First-principles data

Compound; Space group; System; experimental value; Theory; Remark; Theoretical band gap [eV]
L12 Fe3Ga; Pm-3m; +3% uniaxial strain along [001]; -; r2SCAN; -; 0.00
SrHg₂; P6/mmm, no. 191; -; -; LDA; -; 0.00
potassium telluride; Fm3̄m, no. 225; applied [001]–[110] shear of +1.8%; -; GW (G₀W₀@PBE); -; 3.63
Ge₂STe; Cm, no. 8; +2.4% [100] uniaxial strain; -; rev-vdW-DF2; -; 0.66
Au₂In₃Sn; R3̄m, no. 166; 50% unlike-species pairs, R3̄m ordering; -; PBEsol; -; 0.00
BaSrZr₂O₆; Amm2, no. 38; -; -; PBEsol; -; 3.19
WMo; Cmm2, no. 35; -; -; WC; -; 0.00
B2 ScAl; Pm3̄m, no. 221; same cell size and shape as ScPt; -; PBE; -; 0.00
TlSe-type thallium indium ditelluride; -; (110) in-plane biaxial strain of +2%; unstrained TlInTe2 (I4/mcm): band gap = 0.86 eV (indirect); r2SCAN; -; 0.30
W₃GeSi₅; Cm, no. 8; -; -; LDA; -; 0.00
RuNi₃GeSi₃; Pm, no. 6; -; -; BLYP; -; 0.00
AlBN₂; P6̄m2, no. 187; -; -; PBE; -; 2.19
Li2GeTeO6; R3; -1% biaxial strain in the (0001) plane; unstrained Li2GeTeO6 (R3): band gap = 4.65 eV (powder, diffuse reflectance); PBEsol; -; 1.66
Ba2Pd4PBi3; P4mm; -; -; PBE; -; 0.00
potassium metaantimonate; R3̄, no. 148; -; -; HSE06; -; 4.58
ZrSn3C4; P-43m; +1.5% uniaxial strain along [001], other dimensions held; -; RPBE; -; 1.69
CdZn5S5Se; P3m1; +1.6% biaxial strain in the (10-10) plane; -; PBE; -; 1.02
MgCdS₂; R3̄m, no. 166; -; -; HSE06@PBE; -; 2.33
germanium carbide; P6₃/mmc, no. 194; -; -; HSE06@PBE; -; 1.42
WMoS2Se2; P3m1; at 2 GPa; WMoS2Se2 (alloy, P63/mmc): optical gap = 1.74 eV (nanostructure, UV-Vis absorbance); GW (G₀W₀@PBE); -; 1.07
PdCr2RuP4; P-3m1; +1.2% biaxial strain in the (0001) plane; -; PBE; -; 0.00
In₂Ca₂AsSb; P4mm, no. 99; -; -; HSE06; doubtful: the step to a band edge, which was taken from another method's bands, may not hold here; 0.25
HfZr₃O₈; R3̄m, no. 166; under 7.5 GPa pressure; -; PBEsol; -; 3.37
GaAl2N3; Cm; Cm order with 44% unlike pairs; GaAl2N3 (alloy, P63mc): band gap = 4.87 eV (film, optical transmittance and reflectance); PBEsol+D3; -; 3.38
LiInPCl; R3m, no. 160; under 8 GPa pressure; -; HSE06; -; 1.06
w-boron nitride; P6₃mc, no. 186; (0001) biaxial strain, ε∥ = +1.5%, ε⊥ = 0; unstrained BN (phase not stated): band gap = 6.4 eV (300 K, indirect); HSE06@PBE; -; 6.71
Ge5Si3; Cm; +3% biaxial strain in the (001) plane, other dimensions held; -; optB88-vdW; -; 0.00
CrMo2N3; P-3m1; -; -; PBEsol; -; 0.00
HgCdSeTe; R3m, no. 160; -; -; LAK; -; 0.00
Ba₃AlAs₃; Cmce, no. 64; (001) in-plane biaxial strain of +4.5%; -; r2SCAN; -; 0.89
Sn3HfO8; Cmmm; -; -; HSE06; -; 3.25
GeO2; P41212; at 6 GPa; GeO2 (rutile, P42/mnm) at ambient pressure: band gap = 4.68 eV; HSEsol; -; 5.17